Calculated properties

Compound, Space group, lab value, Functional, Calculated density [g cm⁻³], avg. NN distance rNN [Å], a-axis length [Å], c [Å], Average nearest-neighbor distance at the 6-coordinate Co site [Å]
O3-NaCoO2, R-3m, "a = 2.886, c = 15.587 Å (O3-type layered, 300 K, hexagonal setting, synchrotron powder XRD)", PBEsol, 5.099, 2.023, 2.891, 15.38, 1.925